{"compound": "CoNi3Cu4", "space_group": "Cmm2", "method": "MACE-MPA-0 (machine-learned potential)", "E_f [eV/atom]": 0.07}
{"compound": "CaPd4In2Sn", "space_group": "R-3m", "method": "HSE03", "DOS within ~0.2 eV of E_F [states/eV per atom]": 0.284}
{"compound": "triclinic C₈H₁₆N₂O₈S₂", "space_group": "P1̄", "method": "r²SCAN+D3(BJ)", "cell length a [Å]": 5.234, "length of lattice vector b [Å]": 6.473, "c-axis length [Å]": 10.25, "volumetric mass density [g/cm3]": 1.729, "mean nearest-neighbour distance [Å]": 1.143, "minimum distance from N to its nearest neighbors [Å]": 1.024, "expt.": "a = 5.254, b = 6.59, c = 10.342 Å (single crystal, 125 K, single-crystal X-ray diffraction, on the paper's own axes)"}
{"compound": "Heusler Co₂MnSi", "space_group": "Fm3̄m", "method": "PBEsol", "DOS within ~0.2 eV of E_F [states/eV per atom]": 0.302, "average Fermi velocity [10⁵ m/s]": 5.164, "spin polarisation in the vicinity of the Fermi level [%]": 97.52, "highest spin moment of any atom [Bohr magnetons]": 2.935, "expt.": "ordered moment 3.57 μB (Heusler, for Mn)"}
{"compound": "tetragonal CoFeTiSi", "space_group": "P4₂22", "method": "PBEsol", "cell volume per atom [Å^3/atom]": 11.4}
{"compound": "monoclinic Sn₂Ni₃CoY₄", "space_group": "Cm", "method": "LDA", "DOS within ~0.2 eV of E_F [states/eV per atom]": 0.688}
{"compound": "monoclinic C₁₀H₁₀Br₆IN₂P", "space_group": "C2/m", "method": "rVV10", "remark": "without LO-TO splitting", "highest optical phonon frequency at Γ [cm⁻¹]": 3127}
{"compound": "ZnAs2", "space_group": "P-3m1", "method": "PBEsol", "cell volume per atom [Å^3/atom]": 18.4, "expt.": "ZnAs2 (P21/c): volume 23.29 Å³/atom (diffraction)"}
{"compound": "monoclinic Pt₂TaSe₃Te₃", "space_group": "Cm", "method": "r²SCAN+D3(BJ)-ATM+SOC", "remark": "doubtful: it includes the strain energy of another functional's geometry", "E_f [eV/atom]": -0.40}
{"compound": "chalcopyrite magnesium silicon phosphide", "method": "rSCAN", "m_h* (harmonic average over directions) [m_0]": 0.369, "median of the energy distribution of optical transitions [eV]": 4.997}
{"compound": "In8P7Sb", "space_group": "P-4m2", "method": "HSE06", "E_f [eV/atom]": -0.29}
{"compound": "monoclinic Hg₄SnZnS₂Se₄", "space_group": "Cm", "method": "PET-OMat-S (machine-learned potential)", "cell volume per atom [Å^3/atom]": 29.0}
{"compound": "L12 Pd₃Fe", "method": "LAK", "DOS within ~0.2 eV of E_F [states/eV per atom]": 0.524, "average Fermi velocity [10⁵ m/s]": 4.210, "spin polarisation in the vicinity of the Fermi level [%]": -52.89, "highest spin moment of any atom [Bohr magnetons]": 3.592, "expt.": "ordered moment 3 μB (for Fe, atomically ordered, neutron diffraction)"}
{"compound": "rutile-type zirconia", "method": "PBEsol", "cell volume per atom [Å^3/atom]": 12.7, "expt.": "ZrO2 (P21/c): volume 11.72 Å³/atom (diffraction)"}
{"compound": "orthorhombic YGa₂ScN₄", "space_group": "Pmm2", "method": "r²SCAN+rVV10", "optical absorption threshold at 10 per micron [eV]": 3.406, "power reflection coefficient at 589 nm [%]": 21.06, "index of refraction at 589 nm": 2.696, "optical constant k at λ = 589 nm": 0.000, "index of refraction at 193 nm": 2.057, "optical constant k at λ = 193 nm": 1.649}
{"compound": "monoclinic Pb₃Sn₃S₂Te₄", "space_group": "Pm", "method": "PET-OMat-S (machine-learned potential)", "cell volume per atom [Å^3/atom]": 31.9}
{"compound": "fergusonite lutetium tantalate", "space_group": "C2/c", "method": "HSE06", "average electron effective mass [m_0]": 1.43}
{"compound": "RuSe2", "space_group": "Pa-3", "method": "r²SCAN+D3(BJ)", "cell volume per atom [Å^3/atom]": 17.5, "expt.": "volume 17.41 Å³/atom (diffraction)"}
{"compound": "monoclinic C₄H₁₂Br₄CuN₂", "space_group": "C2/c", "system": "at 6 GPa", "method": "HISS", "computed band gap [eV]": 2.44}
{"compound": "orthorhombic VCaO₃", "method": "HSE06", "DOS within ~0.4 eV of E_F [states/eV per atom]": 0.289}
{"compound": "Mo2RuNiSi2", "space_group": "F-43m", "method": "SOGGA11", "remark": "doubtful: it includes the strain energy of another functional's geometry", "energy relative to the ordered R3m structure [meV atom⁻¹]": -2.010}
{"compound": "rhombohedral Al₂NiCo₂", "space_group": "R3m", "method": "PBEsol", "cell volume per atom [Å^3/atom]": 11.4}
{"compound": "tetragonal NbHf₂Ge₂", "space_group": "P4/mbm", "method": "MS1", "DOS within ~0.2 eV of E_F [states/eV per atom]": 0.451}
{"compound": "monoclinic GaIn₅Se₆", "space_group": "Cm", "system": "+2% biaxial strain in the (001) plane", "method": "HSE06+D3", "cell length a [Å]": 21.13, "length of lattice vector b [Å]": 4.057, "c-axis length [Å]": 8.716, "volumetric mass density [g/cm3]": 5.162, "mean nearest-neighbour distance [Å]": 2.610, "minimum distance from Se to its nearest neighbors [Å]": 2.480}
{"compound": "Cu3NO4", "space_group": "P-3m1", "method": "r²SCAN+D3(BJ)", "cell volume per atom [Å^3/atom]": 9.8}
{"compound": "monoclinic Sn₃SeTe₂", "space_group": "C2/c", "method": "r2SCAN", "minimum distance from Sn to its nearest neighbors [Å]": 3.007, "longest center-to-vertex distance in the Sn coordination polyhedron [Å]": 3.253}
{"compound": "B20 AlPt", "system": "-0.8% uniaxial strain along [001]", "method": "SCAN", "DOS within ~0.2 eV of E_F [states/eV per atom]": 0.183}
{"compound": "rhombohedral Pb₄SnSe₄Te", "space_group": "R3m", "method": "r²SCAN+rVV10", "remark": "doubtful", "m_h* (harmonic average over directions) [m_0]": 0.108}
{"compound": "tetragonal Ni₄Co₄Fe", "space_group": "I4/mmm", "method": "PBEsol", "cell volume per atom [Å^3/atom]": 10.5}
{"compound": "rhombohedral Nb₄TaN₅", "space_group": "R3̄m", "method": "r2SCAN", "computed band gap [eV]": 0.00}
{"compound": "tetragonal LaVO4", "space_group": "I41/amd", "system": "-2% uniaxial strain along [100]", "method": "SOGGA", "computed direct gap E_g,dir [eV]": 3.050}
{"compound": "tetragonal strontium tungstate", "system": "+3% uniaxial strain along [110]", "method": "PBEsol", "remark": "doubtful", "average electron effective mass [m_0]": 2.90}